DFT results

ZrTi2Te6 (P-31m) by HSE06+D3(BJ) (remark: without LO-TO splitting) => highest-frequency Γ mode without LO–TO splitting 289 cm-1
ordered Cd<sub>0.4</sub>Hg<sub>0.6</sub>S<sub>0.6</sub>Se<sub>0.4</sub> (Imm2, No. 44), +2.4% (001) biaxial strain, out-of-plane dimension fixed by r2SCAN (remark: doubtful: the gap is so narrow that the bands may be crossed or inverted) => theoretical lowest direct bandgap 0.140 eV
CuPt-ordered InP<sub>0.5</sub>As<sub>0.5</sub> by r2SCAN => lowest zone-center optical phonon frequency (negative if imaginary) 49.29 cm-1, average lattice thermal conductivity at 300 K 36.83 W m-1 K-1, in-plane (⊥ c) lattice thermal conductivity at 300 K 35.71 W m-1 K-1, c-axis component of the lattice thermal conductivity tensor at 300 K 39.05 W m-1 K-1, orientation-averaged phonon thermal conductivity at 300 K for isotopically pure material 36.94 W m-1 K-1
Ag2HgSnTe4 (I-42m, No. 121) by PET-OMAD-S (machine-learned potential) => lowest zone-center optical phonon frequency (negative if imaginary) 20.95 cm-1, average lattice thermal conductivity at 300 K 0.924 W m-1 K-1, in-plane (⊥ c) lattice thermal conductivity at 300 K 0.923 W m-1 K-1, c-axis component of the lattice thermal conductivity tensor at 300 K 0.927 W m-1 K-1, orientation-averaged phonon thermal conductivity at 300 K for isotopically pure material 0.926 W m-1 K-1
MgHfN<sub>2</sub> (R-3m, No. 166), -1% strain applied along the [0001] axis by HSE06 => theoretical lowest direct bandgap 3.159 eV
BaPt<sub>2</sub>Ga<sub>2</sub> (I4/mmm, No. 139) by r2SCAN => product of resistivity and electron mean free path along the c direction 27.84 10⁻¹⁶ Ω m²
Sr<sub>2</sub>Mg<sub>2</sub>HfScPt<sub>4</sub> (C222, No. 21) by HSE06 => compression modulus 82 GPa
ordered LaP<sub>0.5</sub>Sb<sub>0.5</sub> (P4/mmm, No. 123), using the La<sub>2</sub>AsSb cell parameters by LDA => lowest zone-center optical phonon frequency (negative if imaginary) 66.01 cm-1
wurtzite InAs (P6<sub>3</sub>mc, No. 186) by BEEF-vdW => volume 30.3 Å3/atom [lab value: InAs (F-43m): volume 27.79 Å³/atom (diffraction)]
BaCaAg2As2 (P-3m1) by BEEF-vdW => G<sub>VRH</sub> 26.36 GPa, VRH Young's modulus 66.17 GPa, stiffness matrix element C11 103.9 GPa, stiffness matrix element C12 39.69 GPa, stiffness matrix element C13 21.50 GPa, stiffness matrix element C33 57.02 GPa
Zr2Rh3Si (R-3m) by PET-OMat-S (machine-learned potential) => heat of formation -0.89 eV/atom
ordered AlAs<sub>0.8</sub>Sb<sub>0.2</sub> (I-4, No. 82), +0.8% strain applied along the [001] axis by GFN1-xTB (tight binding) => E<sub>strain</sub> 0.208 meV/atom, uniaxial tensile stress (negative in compression) 0.368 GPa
TiRuCoGa (F-43m, No. 216), pressure: 2 GPa by HSE06 => volume 12.8 Å3/atom
2H-AuAlO<sub>2</sub> by PBEsol (remark: without LO-TO splitting) => highest-frequency Γ mode without LO–TO splitting 773 cm-1
CaPdNiP<sub>2</sub> (I-4m2, No. 119), +2.4% strain applied along the [001] axis by PBEsol+DMFT => theoretical energy gap 0.00 eV
ordered Mg<sub>0.25</sub>Hg<sub>0.25</sub>Zn<sub>0.5</sub>S (P-4m2, No. 115) by PET-OMAD-S+D3(BJ) (machine-learned potential) => lowest zone-center optical phonon frequency (negative if imaginary) 34.40 cm-1